DFT-LDA gives Hg1 In4 Se1 Te2 [P2/m] a density of states within about 0.4 eV of the Fermi level of 0.360 states/eV per atom. optB88-vdW predicts that a Ti_Ta center in Pd2 Ta1 [Immm] (1 in 9) has a density of states within about 0.4 eV of the Fermi level of 0.607 states/eV per atom. r2SCAN+SOC gives a (110)-oriented surface of Al3 Y4 Zn1 [P4/mmm] (7.5 Å film) a surface energy of 1.20 J/m2. HSE06+D3(BJ) gives a neutral Ta_W center in S4 Ta1 W1 [R3m] (24-atom cell, from the pure elements) (remark: doubtful: it includes the strain energy of another functional's geometry) a defect formation energy of -1.01 eV. HSE06 hybrid DFT gives In3 Te8 Y3 Zr1 [R-3m] an energy of formation of -1.14 eV/atom. MACE-MPA-0 (machine-learned potential) predicts that Ag1 Mn1 S4 Zr1 [Imma] (remark: not the ground state) has an elastic Debye temperature of 239.7 K. r2SCAN meta-GGA gives a neutral Hf-on-Co antisite in Hf5Co2Sb [Fmmm] (32-atom cell) a mean outward shift of the defect site's first shell of neighbours of 0.165 Å and a largest shift of a host atom of 0.349 Å. DFT (PBEsol) predicts that a (110)-oriented surface of In2 Ta1 Ti3 [P4/mmm] (4.6 Å film) has a calculated band gap of 0.00 eV. r2SCAN meta-GGA gives As1 Co2 La1 N1 [Cmcm] a calculated band gap of 0.00 eV. As measured, it has a band gap of 0 eV (metallic, no gap). DFT (PBEsol) predicts that a Sn_Ge center in Fe1 Ge1 Y1 [I4/mmm] (1 in 10) has a lattice constant a of 4.035 Å, a lattice constant c of 13.34 Å, a mean distance from the doped site to its 4 nearest neighbours of 2.593 Å and a change in volume per atom of 1.648 %. DFT (PBEsol) predicts that a (10-10)-oriented surface of La2 Sc1 [R32] (5.3 Å film) has a density of states within about 0.2 eV of the Fermi level of 1.806 states/eV per atom. r2SCAN+rVV10 gives a Pb_Al center in AlAs (aluminium arsenide) (1 in 27) (remark: doubtful) a substitution energy of 2.34 eV. r2SCAN meta-GGA gives Br6 Rb3 Sc1 [R-3] a lattice constant a of 8.410 Å and a lattice constant c of 18.95 Å. HSE06 hybrid DFT gives a neutral V_S center (site 4 of 5) in a sheet of Nb1 S5 Te1 W2 (27-atom cell) a density of states within about 0.4 eV of the Fermi level of 0.153 states/eV per atom. r2SCAN+SOC predicts that a Cu_Au center in Au1 Sr2 [I4/mcm] (1 in 8) has a density of states within about 0.4 eV of the Fermi level of 0.740 states/eV per atom. r2SCAN meta-GGA predicts that Al1 Mn3 V2 [P4/mmm] (remark: doubtful) has an energy of formation of -0.30 eV/atom. vdW-DF-C09 gives a neutral Bi_i center in Bi2 O1 Sr4 [P2_1/m] (28-atom cell) (remark: doubtful: the moment doesn't fit the electron count, so bands are partly filled on this k-mesh) a net spin moment of the cell of 0.546 μB and a largest spin moment on one atom of 0.158 μB. r2SCAN meta-GGA predicts that a (110)-oriented surface of Co1 Cu1 Pt1 [P4mm] (3.8 Å film) has a net moment of 0.78 μB/atom. HISS predicts that Nb3 Rh1 [Pm-3n] has a density of states within about 0.4 eV of the Fermi level of 0.464 states/eV per atom. r2SCAN meta-GGA gives a (110)-oriented surface of Mo1 Nb1 V2 [P4/mmm] (4.3 Å film) a mean distance to the nearest neighbour of 2.483 Å, a distance between the film's outermost nuclei of 2.207 Å and a shortest distance between two atoms of 2.439 Å. r2SCAN meta-GGA predicts that a neutral Mo vacancy (site 1 of 3) in TaWMo6 [P4/mmm] (32-atom cell) has a mean outward shift of the defect site's first shell of neighbours of -0.017 Å and a largest shift of a host atom of 0.024 Å. r2SCAN meta-GGA gives Sn6Si3Ge [Imm2] an energy of formation of 0.14 eV/atom. DFT (PBEsol) predicts that Ge1 Mn1 Pt1 [P-6m2] has a lattice constant a of 4.235 Å, a lattice constant c of 2.830 Å, a density of 12.19 g/cm³, a mean distance to the nearest neighbour of 2.572 Å and a shortest distance between two atoms of 2.445 Å. r2SCAN+SOC predicts that a (110)-oriented surface of Mo1 Ta1 W1 [I4mm] (13.5 Å film) has a density of states within about 0.2 eV of the Fermi level of 0.589 states/eV per atom. BEEF-vdW gives a neutral V_N center (site 1 of 3) in Hf1 N6 Zr5 [P-6m2] (48-atom cell) a density of states within about 0.4 eV of the Fermi level of 0.297 states/eV per atom. HISS+SOC gives the (10-10) surface of Sr3P2 [P-3m1] (13.2 Å film) an electron affinity of 3.25 eV. SevenNet-l3i5 (machine-learned potential) predicts that a neutral V_Fe center in Fe1 In1 Mn2 N1 [P4/mmm] (30-atom cell, from the pure elements) (remark: doubtful: it relaxed to a cell whose proportions differ from the given one's by over 8%) has a defect formation energy of 0.57 eV. DFT (PBEsol) gives a Ni_Pt center (next to 6 Pt and 6 Sc) in Pt2 Sc1 [Fddd] (1 in 16) a density of states within about 0.4 eV of the Fermi level of 0.364 states/eV per atom. DD-r2SCANH gives a Hf_Bi center in Bi2 O6 Sr1 [P-31m] (1 in 6) a calculated gap between filled and empty levels of 0.000 eV, a net spin moment of the cell of 1 μB and a largest spin moment on one atom of 0.167 μB. MS1 gives Ni substituting for Cu in stannite Cu2HgSiTe4 [I-42m] (1 in 10) a calculated gap between filled and empty levels of 0.000 eV. HSE06 hybrid DFT predicts that Bi1 Br1 O2 Sr1 [P2_1/m] has a calculated widest gap near the Fermi level of 4.624 eV and a calculated gap between filled and empty levels of 4.624 eV. r2SCAN meta-GGA predicts that the (0001) surface of Nb3Se4 [P63/m] (5.1 Å film) has a density of states within about 0.2 eV of the Fermi level of 0.463 states/eV per atom.